Simulation summary

- TlI, sheet, +0.5% biaxial strain in its plane: HSE06@PBE theoretical energy gap 3.35 eV
- TiGeSi2O8 (space group P3m1, no. 156), at 5 GPa: rSCAN theoretical energy gap 5.07 eV
- α-cristobalite silicon dioxide: HSE06 theoretical energy gap 7.34 eV [experiment: SiO2 (amorphous, fused silica): band gap = 9.0 eV (298 K)]
- PbSnO3 (lead metastannate) (space group P4mm, no. 99): HSE06 theoretical energy gap 2.64 eV [experiment: PbSnO3 (Fd-3m): band gap = 2.8 eV (powder, UV-vis diffuse reflectance)]
- NaLiTaNbO6 (space group R3, no. 146), +2% biaxial strain in the (10-10) plane, other dimensions held: PBE0@PBE theoretical energy gap 5.70 eV
- ZrTaNb2N4 (space group R-3m, no. 166): PBE+rVV10L theoretical energy gap 0.00 eV
- Pt2GeSi (space group Pmc21): MS2 theoretical energy gap 0.00 eV
- ordered W0.25Mo0.75Se2 (space group Pmm2, no. 25): HSE06@PBE theoretical energy gap 1.34 eV
- In5Al3N8 (space group C2/m): r²SCAN theoretical energy gap 1.67 eV
- NbWTe4 (space group P-6m2, no. 187), +2% biaxial strain in the (0001) plane: PBEsol theoretical energy gap 0.00 eV
- ZrTi2SnS8, nanosheet, +4% biaxial strain in its plane: PBEsol+SOC theoretical energy gap 0.58 eV
- PbZnSe2 (space group P-6m2, no. 187), on the lattice of PbZnS2: LDA theoretical energy gap 0.00 eV